Calculated properties

Calculations on Cu5Ta [C2/m, #12] with r²SCAN+rVV10 yield a formation enthalpy of 0.11 eV atom⁻¹. With DFT-LDA, we obtain for Al7Ta6 [R-3m, #166] (-3% uniaxial deformation along [11-20]) a density of states within about 0.4 eV of the Fermi energy of 0.589 states/eV per atom. Calculations on Mo3VS7Se [Cm, #8] (-3% uniaxial deformation along [001]) with HSE06+D3(BJ) yield an atomic volume of 16.3 Å^3/atom. With AM05, we obtain for Sn2FeBa3O9 [P-3m1, #164] a density of states within about 0.4 eV of the Fermi energy of 0.144 states/eV per atom, a spin polarization near EF of 26.35 % and a maximum atom-resolved spin moment of 3.170 Bohr magnetons. With PET-OMat-S (machine-learned potential), we obtain for V2Ti4Ge5 [Ibam, #72] a bulk modulus K of 138 GPa. With PBEsol+D3(BJ), we obtain for C4H4N8 [P21/c, #14] a conduction-band effective mass of 1.73 mₑ. Calculations on Ni5Co [P-62m, #189] ((0001) in-plane biaxial strain of +2%) with PBEsol+DMFT yield a largest long-lived d-shell local moment in the paramagnetic state of 1.316 Bohr magnetons, a maximum instantaneous local moment of a d shell of 1.773 Bohr magnetons and a quasiparticle mass enhancement of 2.550. With SG4, we obtain for Al2Au5Ca2 [P4/mmm, #123] ((100) in-plane biaxial strain of -0.5%) a total energy per atom referenced to zero strain of 0.265 meV per atom and a mean in-plane stress (negative in compression) of -0.554 GPa. Calculations on CuAlCo2 [P4mm, #99] with GGA-PBEsol yield a formation enthalpy of -0.13 eV atom⁻¹. Calculations on C12H28NiP2Se4 [P21/c, #14] with r²SCAN+rVV10 yield an atomic volume of 10.5 Å^3/atom. As measured, C12H28NiP2Se4 (P21/c) has a volume of 10.85 Å³/atom (100 K, diffraction). With GGA-PBEsol, we obtain for TaBiBa2O6 [C2/m, #12] (+1% uniaxial deformation along [100]) an atomic volume of 15.6 Å^3/atom. With r²SCAN+SOC, we obtain for NiAg5In4 [C2/m] (-1.2% biaxial strain in the (001) plane) a density of states within about 0.2 eV of the Fermi energy of 0.399 states/eV per atom. Calculations on Au5Mo [Cmmm, #65] with r²SCAN (remark: not the ground state) yield a density of states within about 0.2 eV of the Fermi energy of 0.488 states/eV per atom, a spin polarization near EF of 7.68 %, a shear modulus (VRH average) of 28.12 GPa, a Young's modulus (Voigt–Reuss–Hill average) of 79.29 GPa, a maximum atom-resolved spin moment of 2.560 Bohr magnetons and a Hill-averaged Poisson ratio of 0.410. With BEEF-vdW, we obtain for Y2Cu2Ge [Cmmm] a formation enthalpy of -0.45 eV atom⁻¹. Calculations on Sn2Co4CuMn [P4/mmm, #123] with WC yield a magnetic moment of 0.66 μB per atom. With HLE17, we obtain for Zn5CdS5Se [P3m1, #156] a direction-averaged hole mass mh (harmonic mean) of 0.572 mₑ. With DFT-LDA, we obtain for Cl [P21/c, #14] a calculated smallest direct gap of 1.870 eV. With r²SCAN, we obtain for NiTi3S6 [R-3, #148] ((0001) in-plane biaxial strain of -0.8%) an εzz (z normal to the (0001) plane) of 0.413 %. With GGA-PBEsol, we obtain for GaK3P2 [C2/c, #15] (remark: doubtful) a direction-averaged hole mass mh (harmonic mean) of 2.090 mₑ. Calculations on Rb2NaCoH6 [P-3m1] with BEEF-vdW yield a formation enthalpy of -0.17 eV atom⁻¹. Calculations on GaBN2 [P3m1, #156] ((0001) in-plane biaxial strain of +2%) with G0W0+BSE yield a refractive index n at 589 nm with electron-hole interaction of 2.388. Calculations on MoRuNb2 [P4/mmm, #123] with GGA-PBEsol yield an atomic volume of 15.9 Å^3/atom. Calculations on PtF4 [I41md] (+0.75% uniaxial strain along [110]) with BLYP yield a calculated smallest direct gap of 1.071 eV. With GGA-PBEsol, we obtain for Ti4MnAu3 [P4/mmm] a formation enthalpy of -0.41 eV atom⁻¹.